Q: What does PBE0 give for AlBa2PSn (space group P2_1/m)?
A: The theoretical band gap is 1.16 eV.

Task: estimate the DFT-HSE06 result for NbSe4Zr (space group P2/m).
Answer: theoretical band gap 0.00 eV

Q: What does BLYP give for Ca2Pd2Zn (space group Immm) (applied [010]–[100] shear of +3.6%)?
A: The theoretical band gap is 0.00 eV.

Q: What does HSE06+D3(BJ) give for C4H6 (space group C2/m) (ε_biax = -1.5% in the (001) plane)?
A: The theoretical band gap is 6.07 eV.

Q: What does HSEsol give for LiYbS2 (lithium ytterbium sulfide) (space group R-3m) (remark: 4f levels left out)?
A: The theoretical band gap is 2.74 eV.

Q: What does DFT-HSE06 give for Al2GaN4Y (space group Cmmm) (at the lattice parameters of ScAl2GaN4)?
A: The theoretical band gap is 3.24 eV.

Q: What does mTASK give for CuInTe2 (copper indium telluride) (space group I-42d)?
A: The theoretical band gap is 0.84 eV.
Experiment gives it a band gap of 1.06 eV.

Q: What does rev-vdW-DF2 give for C12H14Ru (space group P212121) (at 4.5 GPa)?
A: The theoretical band gap is 2.86 eV.

Q: What does MVS give for InSe (space group I4/mmm) (-1% biaxial strain in the (110) plane)?
A: The theoretical band gap is 0.54 eV.
In the lab, unstrained InSe (phase not stated) shows a band gap of 1.3 eV (298 K, direct, bulk).

Task: estimate the HISS result for CuFeSi (space group Cmcm) (pressure: 4 GPa).
Answer: theoretical band gap 0.00 eV

Q: What does DFT-HSE06 give for AlCu2Ti (space group P6_3/mmc) (ε_biax = +0.75% in the (0001) plane)?
A: The theoretical band gap is 0.00 eV.

Task: estimate the TASK result for Cd2Mg6S5Te3 (space group P3m1) ((0001)-plane biaxial strain: +1%, cell clamped out of plane).
Answer: theoretical band gap 1.89 eV

Task: estimate the HLE17 result for Ni2O6SnZr (space group R3) (AFM stacking of FM (0001) layers).
Answer: theoretical band gap 2.34 eV

Q: What does DFT-r2SCAN give for F6HfNb (space group Fm-3m) (ε_biax = -0.5% in the (111) plane)?
A: The theoretical band gap is 0.00 eV.

Q: What does DD-RSH-CAM give for C4CoLiO4 (space group P-43m) (pressure: 4 GPa)?
A: The theoretical band gap is 7.48 eV.

Q: What does LMBJ give for O3SnZr (space group Amm2) (ε_biax = -0.5% in the (010) plane)?
A: The theoretical band gap is 2.95 eV.